Computed values

Q: What does RS-DDH give for the point defect Au(Sn) in ilmenite-type CaSnO₃ (dopant: Au, 12.5%)?
A: The theoretical largest spacing between adjacent energy levels near the Fermi level is 3.133 eV, the theoretical energy gap between occupied and unoccupied states is 3.133 eV, the total spin moment m_s of the cell is 1 μB and the maximum atom-resolved spin moment is 0.376 μB.
When undoped CaSnO3 (R-3) is measured, the band gap is 4.4 eV (powder, optical absorption).

Q: What does SevenNet-0 (machine-learned potential) give for FeRu₃Al₁₂ (space group Amm2, #38)?
A: The ΔE_f is -0.48 eV/atom.

Task: estimate the HSEsol+SOC result for the (010) surface of AgBi2S3F (space group P21/m) (5.9 Å film).
Answer: theoretical band gap 1.36 eV

Task: estimate the GGA-PBEsol result for Ni substituting for Au in Cs5AuAs2 (space group R-3m) (1 in 4).
Answer: total spin moment m_s of the cell 1 μB and maximum atom-resolved spin moment 0.612 μB

Task: estimate the rev-vdW-DF2 result for the (001) face of ZrCrB (space group P4/nmm, #129) (slab thickness = 6.7 Å).
Answer: theoretical band gap 0.00 eV

Q: What does r²SCAN give for La₄Fe₄Si₃Ge₅ (space group Cm, #8)?
A: The ΔE_f is -0.50 eV/atom.

Q: What does PET-OMAD-S (machine-learned potential) give for the point defect As(S) (site 4 of 4) in Pb₆SnS₇ (space group Immm, #71) (1 of 14 replaced)?
A: The substitutional energy is 1.18 eV.

Q: What does r²SCAN give for the neutral point defect Mnᵢ in La₂Zn₃MnGe₄ (space group P4̄m2, #115) (30-atom supercell)?
A: The greatest distance moved by any host atom is 0.186 Å.

Task: estimate the r2SCAN+D3(BJ) result for the point defect Ge(Se) in rock-salt MgSe (space group Fm3̄m, #225) (1 of 27 replaced).
Answer: total spin moment m_s of the cell 2 μB and maximum atom-resolved spin moment 0.751 μB

Task: estimate the vdW-DF-cx result for the (101̄0) face of SrCu₃Si₂ (space group P6₃/mmc, #194) (slab thickness = 3.5 Å).
Answer: average DOS within approximately ±0.2 eV of the Fermi level 0.242 states/eV per atom

Task: estimate the TM result for the neutral point defect V(Rb) in Rb₂NaP (space group P6₃/mmc, #194) (32-site supercell, all Δμ = 0 relative to the elemental phases) (remark: doubtful: it includes the strain energy of another functional's geometry).
Answer: defect formation energy 1.03 eV

Q: What does GGA-PBEsol give for a (001) film of Ta10Nb (about 7 Å thick ({510} on the underlying cubic axes), with Ti for the outermost Ta)?
A: The average nearest-neighbor distance is 2.737 Å, the vertical distance between the top and bottom atoms is 6.140 Å and the distance from a substituted site to the nearest host atom in the film is 2.709 Å.